Calculated properties

Lu6In2O (Fm-3m) | vdW-DF2 | density of states within about 0.2 eV of the Fermi level: 0.970 states/eV per atom
Cu7Al (Fm-3m), on the lattice of Rh7Al | HSE06 | density of states within about 0.2 eV of the Fermi level: 0.174 states/eV per atom
NaCdAs (F-43m) | PBEsol | volume: 23.1 Å³ per atom [observed: NaCdAs (Pnma): volume 22.71 Å³/atom (diffraction)]
Mg2Mn2SeTe3 (P-4m2), in the unit cell of Mg2Zn2SeTe3 | r²SCAN | largest spin moment on one atom: 4.491 μB
MgCd3Sn2O8 (R-3m) | PBEsol (remark: doubtful) | hole mass (harmonic mean over directions): 1.602 m_e
In3Al2P4As (R3m) | PET-MAD-S 1.6 (machine-learned potential) | lowest optical phonon at the zone centre (negative if imaginary): 42.02 cm⁻¹ | mean lattice thermal conductivity at 300 K: 28.28 W/(m K) | lattice thermal conductivity across the c axis at 300 K: 34.30 W/(m K) | lattice thermal conductivity along the c axis at 300 K: 16.26 W/(m K) | mean lattice thermal conductivity at 300 K with a single isotope of each element: 28.37 W/(m K)
BaCaAg2As2 (P-3m1), +1% isotropic strain within the (11-20) plane | BEEF-vdW | volume: 26.3 Å³ per atom
Hf3Ni (P4/mmm) | PBEsol (remark: without LO-TO splitting) | top optical phonon: 156 cm⁻¹
CsNaLiTaS4 (I-4), at 4 GPa | r²SCAN | lowest optical phonon at the zone centre (negative if imaginary): 48.71 cm⁻¹ | mean electronic relative permittivity: 4.200 | long-wavelength refractive index (mean over directions): 2.050 | birefringence (extraordinary less ordinary index): 0.038
Na2GeN2 (I4/mmm), +0.75% isotropic strain within the (100) plane | HSEsol | theoretical band gap: 1.39 eV
As2Se5 (Fdd2) | r²SCAN | hole mass (harmonic mean over directions): 1.586 m_e
HfVTi2S8 (P3m1) | r2SCAN+rVV10 (remark: doubtful: two programs disagree under rVV10) | lattice constant c: 22.98 Å
InGaAlVAs4 (Pm), [100] axis strained uniaxially by +2.4% | PBEsol+DMFT | largest lasting moment of a d shell in the paramagnet: 2.217 μB | largest instantaneous moment of a d shell: 2.580 μB
BaMgLa2O5 (Immm) | r²SCAN | theoretical band gap: 3.04 eV
YLuNi2Sb2 (P-4m2), 2 + 2 superlattice | TPSSh | theoretical band gap: 0.45 eV
CaAc2O4 (I4/mmm) | N12 (remark: doubtful) | hole mass (harmonic mean over directions): 0.973 m_e
Ga2InAsSb2 (Imm2), +4.5% [001] uniaxial strain, lateral dimensions fixed | r²SCAN | mean distance to the nearest neighbour: 2.650 Å | shortest distance from In to its first shell of neighbours: 2.697 Å | longest distance from In to its first shell of neighbours: 2.836 Å
Zr2Sn2PtS10 (P-3m1), external pressure of 1 GPa | RS-DDH | theoretical band gap: 1.19 eV
NiAlP (F-43m) | PET-OMat-S (machine-learned potential) | lowest optical phonon at the zone centre (negative if imaginary): 247.7 cm⁻¹
Ni2AuCd (P4/mmm) | r²SCAN | mean Fermi velocity: 2.856 10⁵ m/s
Pt7Pd (Fm-3m) | HSE06 | lowest optical phonon at the zone centre (negative if imaginary): 96.71 cm⁻¹
BaSn2Te3 (P-3m1) | r²SCAN | volume: 36.3 Å³ per atom
PbTiF6 (Fm-3m), +3% uniaxial strain along [001] | r²SCAN | volume: 20.7 Å³ per atom
Ga3AlAs2P2 (Pmm2) | HSE06 | theoretical band gap: 1.91 eV